{"formula": "Ba2Sr2TiGeS8", "sg": "Pm", "xc": "PET-OMAD-S+D3(BJ) (machine-learned potential)", "volume [Å³ per atom]": 25}
{"formula": "BiCuIn2", "sg": "R3m", "case": "at a pressure of 3 GPa", "xc": "r²SCAN", "volume [Å³ per atom]": 24}
{"formula": "MgPt9Zr2", "sg": "P4/mmm", "case": "under biaxial strain of -1% in the (110) plane", "xc": "GGA-PBEsol", "volume [Å³ per atom]": 15}
{"formula": "Nb2Ta5W", "sg": "Imm2", "xc": "r²SCAN", "volume [Å³ per atom]": 18}
{"formula": "Co2TiZr", "sg": "Fm-3m", "case": "under biaxial strain of -0.8% in the (111) plane", "xc": "GGA-PBEsol", "volume [Å³ per atom]": 14}
{"formula": "Bi8Te3", "sg": "R-3m", "case": "under biaxial strain of -1.5% in the (0001) plane", "xc": "GFN1-xTB (tight binding)", "volume [Å³ per atom]": 32}
{"formula": "gold(I) cyanide", "sg": "R3m", "xc": "r2SCAN+D3(BJ)", "remark": "doubtful: two programs disagree under rev-vdW-DF2", "volume [Å³ per atom]": 18}
{"formula": "Mo3S3SeTe2", "sg": "Cm", "xc": "rev-vdW-DF2", "volume [Å³ per atom]": 21}
{"formula": "Co3Ni", "sg": "P63/mmc", "xc": "EAM (force field)", "volume [Å³ per atom]": 11}
{"formula": "CoGa3Hf4", "sg": "Pmm2", "xc": "r²SCAN", "volume [Å³ per atom]": 18}
{"formula": "Ba2PdS", "sg": "R-3m", "xc": "GGA-PBEsol", "volume [Å³ per atom]": 32}
{"formula": "BiCs3CuRb2Sb", "sg": "R3m", "case": "at a pressure of 6 GPa", "xc": "GGA-PBEsol", "volume [Å³ per atom]": 33}
{"formula": "CdHgMgPbSe4", "sg": "I-4", "case": "at a pressure of 6 GPa", "xc": "GGA-PBEsol", "volume [Å³ per atom]": 27}
{"formula": "LaZn", "sg": "Pm-3m", "xc": "GGA-PBEsol", "volume [Å³ per atom]": 25, "experimental value": "volume = 26.37 Å³/atom (diffraction)"}
{"formula": "benzene chromium tricarbonyl", "sg": "P21/m", "case": "at a pressure of 2 GPa", "xc": "r2SCAN+D3(BJ)", "volume [Å³ per atom]": 10, "experimental value": "C9H6CrO3 (P21/m) at ambient pressure: volume = 11.10 Å³/atom (100 K, diffraction)"}
{"formula": "Ba2INaO6", "sg": "Fm-3m", "xc": "GGA-PBEsol", "volume [Å³ per atom]": 14}